Simulation summary

When Mg3HfTi2N6 (C2/m) is calculated with PBEsol, the E_f is -1.47 eV per atom.
We ran HISS on SrMn2C2 (strontium manganese carbide) (I4/mmm, #139) and found that its mean atomic volume is 13.6 Å³ per atom.
We ran LDA on A15 V3Ge (Pm-3n, #223) and found that its mean atomic volume is 12.7 Å³ per atom. In experiments on V3Ge (Pm-3n), the volume is 13.65 Å³/atom (diffraction).
We ran r2SCAN+rVV10 on germanium monoselenide (I4/m, #87) and found that its mean atomic volume is 27.9 Å³ per atom. Experiment gives GeSe (Pnma) a volume of 22.91 Å³/atom (diffraction).
We ran r2SCAN+D3(BJ)-ATM on the Ti-Rh compound Ti2Rh (I4/mmm, #139) (under biaxial strain of +1% in the (100) plane, other dimensions fixed) and found that its electronic density of states near the Fermi level (within about 0.2 eV) is 0.444 states/eV per atom, its average electron speed at the Fermi level is 4.237 10⁵ m/s, its strain energy Es is 3.779 meV/atom and its average in-plane stress (σxx + σyy)/2 (tensile > 0) is 3.935 GPa.
When CsSrBiBr6 (cesium strontium bismuth bromide) (P312, #149) ((11-20) biaxial strain, ε = +0.8%) is calculated with HSE06, the calculated min. direct gap is 4.517 eV.
When ordered Mg0.75Zn0.25O (Cmmm, #65) (8 GPa) is calculated with MS-B86bl, the calculated min. direct gap is 3.875 eV.
We ran PBEsol on PdPbBr6 (R-3m) and found that its elastic constant C11 is 8.68 GPa, its elastic constant C12 is 5.30 GPa, its elastic constant C13 is 7.61 GPa, its elastic constant C33 is 43.18 GPa and its elastic constant C44 is 10.25 GPa.